First-principles data

Q: What does DFT-PBEsol give for Pd2GeSi (Pmc21)?
A: The E_form is -0.53 eV/atom.

Q: What does DFT-PBE give for WVSi (I4mm)?
A: The mean atomic volume is 14.0 Å³/atom.

Task: estimate the r²SCAN+D3(BJ) result for Hg₂ZnSTe₂ (P3m1).
Answer: mean atomic volume 29.4 Å³/atom

Q: What does GW (G₀W₀@LDA) give for ordered In₀.₅Ga₀.₅N (P3m1)?
A: The theoretical bandgap is 1.01 eV.
When In0.5Ga0.5N (alloy, wurtzite, P63mc) is measured, the band gap is 1.75 eV (film, 295 K, optical absorption).

Q: What does DFT-HSE06 give for ordered Ba₀.₅Sr₀.₅Hf₀.₅Ti₀.₅O₃ (Pmm2)?
A: The theoretical direct band gap is 4.110 eV.

Q: What does DFT-r2SCAN give for rutile-type MnF₂?
A: The mean atomic volume is 13.0 Å³/atom.
Experiment gives it a volume of 13.10 Å³/atom (diffraction).

Task: estimate the DFT-PBEsol result for CsCl-type ZnRh.
Answer: elastic stiffness coefficient c44 120.7 GPa, isotropic Poisson ratio (VRH) 0.316, v_L (polycrystal) 5.436 km/s, transverse elastic wave velocity in the polycrystal 2.817 km/s and Debye characteristic temperature from elastic data 397.6 K

Q: What does MACE-MPA-0 (machine-learned potential) give for RuCoNiSi₆ (P3m1) (remark: without LO-TO splitting)?
A: The highest-frequency Γ mode without LO–TO splitting is 358 1/cm.

Q: What does MACE-MPA-0 (machine-learned potential) give for LiZnF₃ (Cmcm) (at 8 GPa)?
A: The mean atomic volume is 9.7 Å³/atom.

Q: What does DFT-PBEsol give for ordered Cd₀.₅Zn₀.₅Se (P4̄m2)?
A: The frequency of the lowest Γ-point optical mode (negative values denote imaginary frequencies) is 51.78 1/cm.

Q: What does DFT (LDA) give for As₄SeO (Pc) (at 3 GPa)?
A: The density of electronic states g(E) within roughly 0.4 eV on either side of the Fermi level is 0.304 states/eV per atom.

Task: estimate the optB88-vdW result for NiAl₂ (P3̄m1) (-2.4% uniaxial strain along [0001], other dimensions held) (remark: doubtful).
Answer: mean Fermi velocity ⟨v_F⟩ 6.019 10⁵ m/s

Task: estimate the DFT-PBE result for Ga₂AlPAs₂ (I4̄m2).
Answer: average electron effective mass 0.07 m0

Task: estimate the PBE+D3(BJ) result for rhombohedral In₂O₃.
Answer: theoretical direct band gap 1.213 eV
As measured, In2O3 (Ia-3) has an optical gap of 3.7 eV.

Q: What does DFT-PBE give for Sr₃Au₂ (R3̄)?
A: The theoretical bandgap is 0.00 eV.

Task: estimate the PET-OMat-S (machine-learned potential) result for wurtzite Si₀.₅Ge₀.₅ (+2% biaxial strain in the (0001) plane).
Answer: mean atomic volume 22.7 Å³/atom